- ZnTe (zinc telluride): bond-order (force field) cell volume per atom 27.4 A^3/atom; vs measured: volume = 28.22 Å³/atom (diffraction)
- Zr2TiB6 in R-3m: PET-OMAD-S (machine-learned potential) cell volume per atom 9.6 A^3/atom